Calculated properties

According to r2SCAN meta-GGA, Hf$_3$S$_4$Se$_2$ (No. 164) (remark: doubtful: it includes the strain energy of another functional's geometry) has a heat of formation of -1.7 eV per atom.
At the DFT (PBEsol) level, AlGa$_3$P$_4$ (No. 215) (-1.2% biaxial strain in the (001) plane) shows a static ε$_r$ of 12.
At the PBE+D3(BJ) level, beta-indium sesquiselenide (No. 166) (+1.5% biaxial strain in the (0001) plane) (remark: doubtful) shows a N(E) within ~0.2 eV of E$_F$ of 0.113 states/eV per atom.
According to DFT (PBE), NaLiO (No. 139) has a theoretical minimum direct energy gap of 1.988 eV.
At the revPBE level, RbAuO2 (Cmcm) (+2.4% biaxial strain in the (001) plane, other dimensions held) shows an energy relative to the unstrained structure of 4.224 meV/atom and a direction-averaged in-plane stress σ$_{ip}$ (positive for tension) of 1.066 GPa.
At the HSE06 hybrid DFT level, Cu2O (Pn-3m) shows a theoretical minimum direct energy gap of 2.213 eV. When it is measured, the band gap is 2.1 eV (298 K).
According to MEAM (force field), hcp cobalt metal (No. 194) (-1% biaxial strain in the (0001) plane) has a V/N of 11 Å³/atom. Experimentally, unstrained Co (P63/mmc) has a volume of 11.08 Å³/atom (diffraction).
According to PBE+D4, rock-salt caesium chloride (No. 225) has a theoretical minimum direct energy gap of 5.092 eV. In the lab, CsCl (Pm-3m) shows a band gap of 8.2 eV.
According to r2SCAN meta-GGA, a 2D form of TaSnS$_3$Se (+1% biaxial strain in its plane) has a theoretical bandgap energy of 0.0 eV.
According to DFT (PBEsol), a 2D form of VAsI (remark: doubtful) has a workfunction of 4.5 eV.
According to DFT (PBE), TiTaNbC$_3$ (No. 164) (P-3m1 order with 0% unlike pairs) (remark: doubtful: it includes the strain energy of another functional's geometry) has a heat of formation of -0.8 eV per atom.
According to HSE06@PBE, wurtzite InP (P63mc) has a theoretical bandgap energy of 1.4 eV. In the lab, InP (P63mc) shows a band gap of 1.42 eV (nanostructure, 300 K, photoluminescence).